cubic AgAuZn$_{2}$ in Fm-3m by r²SCAN -> atomic volume 15.5 A^3/atom [lab value: volume 15.60 Å³/atom (diffraction)]
orthorhombic Mg$_{2}$MnN$_{2}$ in Ibam by r2SCAN+rVV10 -> atomic volume 12.2 A^3/atom
Pd3Pb3Bi4 in Cmcm by r²SCAN -> atomic volume 26.6 A^3/atom
orthorhombic NbAg$_{2}$ in Cmme by r²SCAN -> atomic volume 17.5 A^3/atom